First-principles data

crystal  symmetry  case  expt.  functional  result
TiCa₇N₆  Ibam, No. 72  -  -  r2SCAN  G-modulus 49 GPa; Young's modulus 125 GPa
Ir4ZnGa3  P4/mmm  -  -  r2SCAN  formation energy from the elements -0.45 eV/atom
V₇IrCu₁₆Cs₈Se₃₂  P1, No. 1  -  -  r2SCAN+rVV10  B0 23 GPa
nickelous sulfate  Cmcm, No. 63  (112) facet  -  r2SCAN+U+rVV10  ionization potential 7.87 eV
NiRuS4  P21/c  (100) surface  -  r2SCAN  E_surf 0.84 J m⁻²
CuZr₂Ge₄  Cmcm, No. 63  -  -  r2SCAN+rVV10  net magnetic moment μ 0.00 Bohr magnetons per atom
Zn₂MgAs₂  P-3m1, No. 164  -  -  HSE06+D3  calculated Eg (direct) 1.64 eV; calculated energy gap including spin-orbit interaction 0.67 eV; crystallographic density Dx 5.57 g/cc; energy above the convex hull of competing phases -46 meV per atom
trirutile magnesium antimonate  -  ion: O, by: vacancy, directions: 1  -  a learned potential (on structures that it relaxed and DFT didn't)  O vacancy migration barrier along the lowest-energy path (machine-learning potential) 1.10 eV
BiCd2VO6  Cmc21  -  band gap 2.78 eV (powder, 295 K, diffuse reflectance)  G0W0 with spin-orbit coupling  calculated electronic band gap 3.88 eV
Bi₂O₅S  Pc, No. 7  -  -  HSE06  calculated Eg (direct) 4.17 eV; calculated energy gap including spin-orbit interaction 3.52 eV
Nd₆Ge₃Se₁₄  P3, No. 143  -  -  r2SCAN+rVV10  crystallographic density Dx 6.17 g/cc; energy above the convex hull of competing phases -12 meV per atom
Sc5Te4Se  C2/m  (31-2) surface  -  r2SCAN  electron work function 3.05 eV